DFT results

r2SCAN with spin–orbit coupling predicts that electrons in the conduction band of monoclinic AgZnGaS3 (Cm) has a Seebeck coefficient at 900 K and a carrier concentration of 1e+18 cm⁻³ of -434 μV/K, a Seebeck coefficient at 900 K and a carrier concentration of 1e+19 cm⁻³ of -243 μV/K and a Seebeck coefficient at 900 K and a carrier concentration of 1e+20 cm⁻³ of -97 μV/K.

r2SCAN+U gives orthorhombic FeSbO4 (Cmmm) (at a temperature of 600 K) an a-axis lattice thermal conductivity of 12 W/m-K, a b-direction phonon thermal conductivity k_ph of 8.3 W/m-K and a phonon thermal conductivity parallel to c of 19 W/m-K.

HSE06 with spin–orbit coupling predicts that monoclinic Ag2HgGeS4 (Pc) has an equilibrium electron-hole pair density of the undoped crystal at 900 K of 2.9e+15 cm⁻³.

r²SCAN predicts that tetragonal Nb2RuPdSn2 (I-42d) has an ε_inf of 24.0, a vibrational part of the static dielectric constant of 11.0, a real part of the refractive index of 4.90, a birefringence δ of 0.002, a normal-incidence reflectance below the band gap of 0.437 and an electronic dipole polarizability of 25.1 Å³ per formula unit.

r2SCAN+rVV10 gives P (P-3m1) a √⟨u²⟩ per Cartesian component for P at 0 K of 0.054 angstrom.

r2SCAN+U and HSE06 predicts that Ba3Mo2O8 (C2) has a C44 of 20.4 GPa, a C55 of 28.7 GPa, a C66 of 26.9 GPa, a C15 of 1.2 GPa, a C25 of -8.9 GPa and a C35 of -4.8 GPa.

r²SCAN gives Bi3(Se2O5)(SeO3)3F (P21) a n for E ∥ (θ = 60° from z, φ = 180° from x) of 1.935, a n_b of 1.984 and a n for E ∥ (θ = 30° from z, φ = 0° from x) of 1.996.

As measured, AlWO4 (C2/m) has a volume of 9.78 Å³/atom (diffraction). r2SCAN+U gives monoclinic AlWO4 (C2/m) a volume per atom of 9.9 Å3/atom.